{"compound": "Al4P3As", "space_group": "Pmm2, #25", "method": "HSE06@PBE", "theoretical lowest direct band-gap energy E_dir [eV]": 2.128}
{"compound": "WMoSe2Te2", "space_group": "P-6m2, #187", "system": "+1% biaxial strain in the (0001) plane, other dimensions held", "method": "GLLB-SC", "theoretical lowest direct band-gap energy E_dir [eV]": 0.322}
{"compound": "Zn3In2Si3N8", "space_group": "Pm", "system": "-1% uniaxial strain along [100]", "method": "LDA", "theoretical lowest direct band-gap energy E_dir [eV]": 0.790}
{"compound": "wurtzite InP", "space_group": "P6_3mc, #186", "system": "+0.8% uniaxial strain along [1-100]", "method": "GW (G0W0@PBEsol)", "theoretical lowest direct band-gap energy E_dir [eV]": 1.166, "experimental value": "InP (P63mc): band gap 1.42 eV (nanostructure, 300 K, photoluminescence)"}